Formula; Space group; System; Method; Remark; Result; observed
YNbO4 (yttrium niobate); P2_1, no. 4; neutral niobium vacancy defect (Vac_Nb), periodic cell with 24 atoms; HSE06@PBE; -; "calculated largest gap near EF 2.172 eV; calculated E_gap (HOMO-LUMO) 1.923 eV; total spin moment ms of the cell 1 μB; maximum site-projected spin moment 0.374 μB"; undoped YNbO4 (monoclinic fergusonite, C2/c): band gap 4.55 eV (powder, UV-vis diffuse reflectance)
Al4As3Sb; P3m1; neutral As vacancy (site 3 of 3), 32-atom cell, from the pure elements; MACE-MPA-0+D3(BJ) (machine-learned potential); -; formation enthalpy 3.2 eV; -
S (sulfur); P3_221, no. 154; -; PBE+D3(BJ); -; "D_calc 2.234 g/cc; ⟨dNN⟩ 2.085 Å; average distance d_avg from S to the 2 nearest atoms 2.085 Å"; S (rhombic, Fddd): density 2.08 g/cm³
ordered GeS0.25Se0.25Te0.5 (010) surface; Cm, no. 8; 10.0 Å slab; DFT-PBEsol; -; calculated energy band gap 0.6 eV; -
ordered In0.75Ga0.25S; P3m1, no. 156; mercury substituting for indium (Hg_In) (site 1 of 3), 1 of 12 replaced; r²SCAN+rVV10; doubtful; "total spin moment ms of the cell 0.443 μB; maximum site-projected spin moment 0.029 μB"; -
rock-salt lanthanum monosulfide; -; -; PW91; -; calculated energy band gap 0.0 eV; band gap 0 eV (a metal, no gap)
Al2NP (11-20) surface; P3m1, no. 156; 6.9 Å slab; DFT-PBEsol; -; conduction band minimum below the vacuum level 3.8 eV; -
zinc-blende cadmium sulfide (110) surface; -; 12.4 Å slab; DFT (r2SCAN); -; "⟨dNN⟩ 2.503 Å; film thickness (nucleus to nucleus) 10.73 Å; smallest interatomic separation 2.468 Å"; -
Sc2O3 (scandium oxide); R-3, no. 148; (11-20) surface, 5.4 Å slab; MACE-MPA-0 (machine-learned potential); -; surface energy σ 1.2 J m⁻²; -
Y3Si2I (11-20) surface; P-3m1, no. 164; 4.1 Å slab; DFT-PBEsol; -; VBM depth below vacuum 3.7 eV; -
ordered Mg0.5Zn0.5SnO3; R3, no. 146; neutral tin vacancy defect (Vac_Sn) (site 1 of 2), periodic cell with 40 atoms; DFT-PBEsol; -; "average outward displacement of the defect's nearest neighbors 0.203 Å; largest atomic shift in the host crystal 0.277 Å"; -
Ge2NBr; Pmn2_1, no. 31; -; rVV10; without LO-TO splitting; ω_max(Γ) 562 cm⁻¹; -
KHg2; -; (110) film, about 9 Å thick; WC; doubtful; mean density of states in a window of roughly ±0.2 eV centred on EF 0.374 states/eV per atom; -
MnP-type palladium monosilicide; -; -; DFT-PBEsol; -; "lattice parameter a 5.544 Å; lattice constant b 3.451 Å; lattice parameter c 6.075 Å; D_calc 7.686 g/cc; ⟨dNN⟩ 2.428 Å; average distance d_avg from Si to the 8 nearest atoms 2.565 Å"; a = 5.599, b = 3.381, c = 6.133 Å (diffraction, on the paper's own axes), density 7.693 g/cm³ (MnP type, X-ray density)
L10 CuNi (110) surface; P4/mmm, no. 123; 3.5 Å slab; DFT (r2SCAN); -; total magnetic moment per atom 0.3 Bohr magnetons per atom; -
matlockite (PbFCl); P4/nmm, no. 129; (100) surface, 4.1 Å slab; DFT (LDA); doubtful: it includes the strain energy of another functional's geometry; surface energy σ 0.3 J m⁻²; -
KBiS2; R-3m; (11-20) surface, 10.2 Å film; SevenNet-l3i5+D3(BJ) (machine-learned potential); -; surface energy σ 0.6 J m⁻²; -
TaScSrBaO6; F-43m, no. 216; -; DFT (LDA); -; bulk modulus B0 179 GPa; -
FeOCl (iron oxychloride); P2/c, no. 13; selenium substituting for chlorine (Se_Cl), 1 of 12 replaced; LDA+U; -; "total spin moment ms of the cell 1 μB; maximum site-projected spin moment 4.203 μB"; -
BeNi; Pm-3m; (110) surface, 11.0 Å film; WC; -; mean density of states in a window of roughly ±0.2 eV centred on EF 0.406 states/eV per atom; -
CuAlH4; Cmmm; (100) surface, 11.8 Å film; DFT-PBE; -; surface energy σ 0.9 J m⁻²; -
MoW2Ge2Si4; Cm, no. 8; zinc substituting for silicon (Zn_Si) (next to 2 Ge, 3 Mo, 3 Si and 2 W), 1 of 12 replaced; DFT-PBEsol; -; substitution energy E_sub 1.1 eV; -
TlBaSiH; P3m1, no. 156; neutral hydrogen vacancy defect (Vac_H), periodic cell with 36 atoms; DFT-PBE; doubtful; "total spin moment ms of the cell 0.118 μB; maximum site-projected spin moment 0.025 μB"; -
L12 Cu3Au (111) surface; -; 10.7 Å slab; DFT (r2SCAN); -; surface energy σ 1.3 J m⁻²; -
Lu3ScS4 (lutetium scandium sulfide); Pm-3m, no. 221; -; DFT-PBE; -; V/N 19 Å^3/atom; -
ordered GaSe0.5S0.5; P-6m2, no. 187; arsenic substituting for selenium (As_Se), 1 of 8 replaced; DFT (LDA); doubtful: it includes the strain energy of another functional's geometry; substitution energy E_sub 1.6 eV; -
α-PbO2-type germanium dioxide; -; neutral oxygen self-interstitial (O_i), 24-atom simulation cell, O-rich chemical potentials; r²SCAN+rVV10; doubtful: it includes the strain energy of another functional's geometry; formation enthalpy 4.2 eV; -
TiSi2O6; C2, no. 5; -; hybrid DFT (HSE06); -; calculated energy band gap 6.1 eV; -
NiAs-type chromium monotelluride; -; -; CHGNet 0.3.0 (machine-learned potential); -; V/N 23 Å^3/atom; volume 21.31 Å³/atom (diffraction)
InAlAsP; P3m1; (11-20) surface, 4.1 Å film; DFT-PBEsol; -; calculated energy band gap 2.0 eV; -
γ-germanium nitride; Fd-3m, no. 227; -; PET-MAD-S 1.6 (machine-learned potential); -; ΔHf -0.1 eV/atom; Ge3N4 (phase not stated): formation enthalpy -68.2 kJ/mol (298 K)
C15 Cr2Nb; Fd-3m, no. 227; molybdenum substituting for chromium (Mo_Cr), 1 of 16 replaced; DFT-PBE; -; "lattice parameter a 6.981 Å; avg. dopant–NN distance (6 neighbors) 2.525 Å; change in cell volume per atom 1.502 %"; -